- Zn5S4Se (R3m), (11-20) surface, 7.7 Å film: DFT-PBEsol computed E_gap 2.45 eV
- ordered Ta₀.₅Nb₀.₅P (010) (Pc), t_film = 9.4 Å: DFT-PBEsol computed E_gap 0.00 eV
- chalcopyrite-type ZnGeP₂: PBE0@PBE computed E_gap 2.49 eV; vs experiment: band gap 2.0 eV (single crystal, absorption edge and electroreflectance)
- 2H β-GaSe: PBE+D3 computed E_gap 0.79 eV; vs experiment: band gap 2.0 eV
- LiInAsCl (112̄0) (R3m), t_film = 8.4 Å: HSE06@PBE computed E_gap 2.33 eV
- BeZn₂S₂Se (P3m1): PW91 computed E_gap 2.08 eV
- rock-salt AlAs (Fm-3m), (001) surface, 15.9 Å film: DFT (r2SCAN) computed E_gap 0.00 eV; vs experiment: bulk AlAs (zincblende, F-43m): band gap 2.13 eV (300 K, indirect)
- Ni₂In₃ (P3̄m1): PW91 computed E_gap 0.00 eV
- HfSnO₄ (100) (Cmmm), t_film = 13.4 Å: HSE06@PBE computed E_gap 3.18 eV
- GaAl4P5 (R3m), (11-20) surface, 7.8 Å film: DFT-PBE computed E_gap 1.39 eV
- Hf₂N₂S (112̄0) (P6₃/mmc), t_film = 5.4 Å: DFT-PBE computed E_gap 1.41 eV
- ReRu (R-3m), (10-10) surface, 4.7 Å film: DFT-PBEsol computed E_gap 0.00 eV